Simulation summary

rVV10 gives WV3S6Te2 [P3m1] a magnetic moment of 0.2 μ_B/atom.

PET-MAD-S 1.6 (machine-learned potential) predicts that In2CH2 [P-3m1] (remark: without LO-TO splitting) has a top zone-centre optical mode of 1881 cm⁻¹.

PBEsol+SOC predicts that Cu2AlBiO6 [R3] has a density of states within about 0.2 eV of the Fermi energy of 0.538 states/eV per atom, a maximum site-projected spin moment of 0.610 μB and a largest orbital moment magnitude on any atom of 0.077 μB.

In the lab, unstrained V3Si (Pm-3n) shows a volume of 13.30 Å³/atom (diffraction). r²SCAN gives A15 trivanadium silicide [Pm-3n] (+1.6% axial strain in the [111] direction) a V/N of 13 Å3/atom.

r²SCAN predicts that Zr2NbMo3 [R-3m] has a room-temperature resistivity of 16 μΩ-cm.

TASK gives Al4AsSb3 [R3m] a reciprocal of the direction-averaged inverse hole effective mass of 0.251 m_0.

r²SCAN predicts that LaScSe2 [P4/mmm] has a theoretical density of 5.648 g cm⁻³, a mean nearest-neighbor separation of 2.924 angstrom, an a-axis length of 4.146 angstrom, a c-axis length of 5.847 angstrom and a mean bond length between the La site and its 6 nearest neighbours of 2.929 angstrom.

GGA-PBEsol predicts that Ba2Au2SnSbGe4 [Amm2] has a V/N of 24 Å3/atom.

r²SCAN predicts that Sr3BiBr3 [Pm-3m] has a min. optical phonon freq. at Γ (imag. as negative) of 38.98 cm⁻¹.

optB88-vdW predicts that HfTe [P6_3mc] has a structural energy difference relative to the P-6m2 form of 445.6 meV/atom.

LDA (VWN) gives Co3Si [Pm-3m] (biaxial ε_∥ = -0.75%, (111) plane) a density of states within about 0.2 eV of the Fermi energy of 1.553 states/eV per atom, a ⟨v_F⟩ of 1.749 10⁵ m/s, a spin polarisation in the vicinity of the Fermi level of -34.26 % and a maximum site-projected spin moment of 0.442 μB.

Experiment gives Ba3V2O8 (R-3m) a band gap of 3.57 eV (powder, UV-vis diffuse reflectance). HSE gives palmierite-type barium orthovanadate a computed energy gap of 5.5 eV.

GGA-PBEsol predicts that Pb4SnTe5 [R-3m] (remark: without LO-TO splitting) has a top zone-centre optical mode of 127 cm⁻¹.

GGA-PBEsol gives Al2B3N5 [R3m] (-0.75% biaxial strain in the (0001) plane) (remark: doubtful) a c-axis κ_lat at 300 K of 45.10 W/(m K).

PET-OMat-S (machine-learned potential) gives MgPtPd2 [P4/mmm] (biaxial ε_∥ = -1%, (001) plane) an E_strain of 0.983 meV/atom and an average in-plane stress (σ_xx + σ_yy)/2 (tensile > 0) of -1.005 GPa.

DFT-LDA predicts that rutile vanadium dioxide has a magnetic moment of 0.2 μ_B/atom.

r²SCAN gives BaLa [P-6m2] (at the lattice parameters of BaSr) a density of states within about 0.2 eV of the Fermi energy of 2.401 states/eV per atom, a ⟨v_F⟩ of 1.711 10⁵ m/s, a Drude plasma energy ħω_p averaged over directions of 1.958 eV, a bare in-plane plasma frequency ω_p,ab of 1.733 eV, a ρ × λ (directional average) of 26.34 10⁻¹⁶ Ω m² and a basal-plane resistivity scaling figure of merit (ρ_0λ) of 37.83 10⁻¹⁶ Ω m².

GGA-PBEsol predicts that Ga4B3As7 [R3m] (remark: without LO-TO splitting) has a top zone-centre optical mode of 635 cm⁻¹.

HSEsol predicts that YScCu2O2S2 [P4mm] has a computed energy gap of 2.6 eV.

r²SCAN predicts that Au2Ga [P6_3/mmc] (remark: without LO-TO splitting) has a top zone-centre optical mode of 164 cm⁻¹.

HSE gives iron tetrafluoride [Cmmm] (-0.75% axial strain in the [100] direction) (remark: not the ground state) a maximum site-projected spin moment of 3.332 μB.

GW (G₀W₀@r2SCAN) predicts that Ga4Se5S [Cm] has a computed energy gap of 2.1 eV.

GGA-PBEsol gives TaPtAl [I4mm] a V/N of 15 Å3/atom.

GGA-PBEsol gives Nb2Ta [C2/m] (+0.5% axial strain in the [100] direction) (remark: doubtful: it relaxed to a cell whose proportions differ from the given one's by over 8%) a V/N of 18 Å3/atom.